Calculated properties

Calculations on BiP<sub>2</sub>RbSe<sub>6</sub> in P312 (element: Rb) with PET-OMAD, harmonic (on a structure that the potential relaxed and DFT didn't) yield a wavenumber of the lowest-lying q = 0 optical phonon computed with an ML potential (negative for an unstable mode) of -34 cm^-1, a highest zone-centre mode wavenumber from an ML force field neglecting LO/TO splitting of 438 cm^-1, a lowest cell-doubling zone-boundary phonon frequency (MLIP, imaginary modes shown as negative) of -31 cm^-1, an imaginary soft-mode frequency from an ML potential (most negative value, 0 if none) of -34 cm^-1 and a phonon ω<sub>max</sub> (MLIP) of 461 cm^-1.
With r²SCAN, of the electrons alone, at long wavelengths, we obtain for P<sub>2</sub>Pb<sub>2</sub>S<sub>6</sub> in P2<sub>1</sub>/c a birefringence of 0.063 and a n of 2.695.
Calculations on Pr2Rh3Ir3B4 in P6/mmm with r²SCAN+rVV10 yield a formation enthalpy of -0.70 eV per atom.
With r2SCAN meta-GGA, we obtain for Be<sub>2</sub>CaP<sub>3</sub>Zn<sub>2</sub> in R-3m a mean atomic volume of 16.7 Å^3/atom.
With r²SCAN+D4, we obtain for C<sub>2</sub>LiN<sub>4</sub>Sc in C2/m a mean atomic volume of 11.2 Å^3/atom.
Calculations on C<sub>4</sub>Tc<sub>2</sub>Ti<sub>3</sub> in R-3m with r2SCAN meta-GGA yield a mean atomic volume of 10.7 Å^3/atom.
Calculations on BrLaO in P4/nmm with r²SCAN+D4 yield a static dielectric constant of 14.5. In the lab, BrLaO (tetragonal layered, P4/nmm) shows a static permittivity of 9 (nanostructure, along c, 300 K, Dirac point shift in dual-gated graphene field-effect devices).
Calculations on RhPdP in P-62m (no spin) with r2SCAN meta-GGA yield a formation enthalpy of -0.66 eV per atom.
Calculations on PdTl in P6<sub>3</sub>/mmc with r2SCAN meta-GGA yield a mean atomic volume of 21.6 Å^3/atom.
With r2SCAN meta-GGA, we obtain for AlCoNb<sub>4</sub> in P4/mcc a mean atomic volume of 16.5 Å^3/atom.
With r²SCAN, for the best-conducting or the mean polarisation, we obtain for HfO<sub>35</sub>Ta<sub>15</sub> in Pm (remark: above a zero of ε1 at 0.71 eV that is too damped to count) a lowest plasmon energy (best-conducting or mean polarization) of 7.32 eV.
Calculations on ilmenite MgO<sub>3</sub>Ti with derived from a calculation of effective masses (r²SCAN on HSE06's structure, without spin-orbit coupling) yield a complexity factor N<sub>v</sub>*K* for electrons of 6.7.
With r2SCAN meta-GGA, we obtain for BeMoO<sub>4</sub> in I-4 a mean atomic volume of 19.2 Å^3/atom.
With r²SCAN+rVV10, we obtain for BiPoTh in P4/nmm a volumetric mass density of 11.07 g/cm^3, a ΔE vs. competing phases of 160 meV per atom, an E<sub>coh</sub> per atom of 4.52 eV per atom and a density of states at the Fermi level of 0.31 per eV per atom.
With r²SCAN with the coupling to phonons, we obtain for Nb<sub>2</sub>Ti in P-3m1 an electronic specific heat coefficient γ calculated with r2SCAN of 24.92 mJ/(mol K²).
Calculations on MgPt2Bi3 in R3m with r2SCAN meta-GGA yield a mean atomic volume of 24.6 Å^3/atom.
Calculations on BeSnF4 in P21/m with r2SCAN meta-GGA yield a mean atomic volume of 14.4 Å^3/atom.
Calculations on rock salt DyS with r2SCAN meta-GGA yield a volumetric mass density of 7.76 g/cm^3 and a density of states at the Fermi level of 0.42 per eV per atom.
With r2SCAN meta-GGA, we obtain for Ga7Zr3N10 in R3m a mean atomic volume of 11.7 Å^3/atom.
With r²SCAN+rVV10 with independent particles and HSE06's gap, where absorption reaches 1 per μm, we obtain for Ag2Te3 in C2 (gap: HSE06, wavelength: 2000, thickness: 500) (remark: by direct transitions alone, 0.26 eV above the indirect gap) a photon energy at which the absorption coefficient reaches 1 μm⁻¹ of 1.19 eV.
With r²SCAN+rVV10, we obtain for Al<sub>2</sub>F<sub>8</sub>Mg in C222 a volumetric mass density of 2.60 g/cm^3, a ΔE vs. competing phases of 91 meV per atom and an E<sub>coh</sub> per atom of 5.30 eV per atom.
With r2SCAN meta-GGA, we obtain for BaGa<sub>2</sub>InTl in I-4m2 a net magnetization of 0.00 μ_B/atom.
With an optimally tuned hybrid with spin-orbit coupling, we obtain for Al2TeS4 in I4/m a theoretical band gap of 2.88 eV.
With DFT (PBEsol), we obtain for AgAu in P4/nmm an electron-phonon resistivity at 300 K of 2.4 μΩ·cm.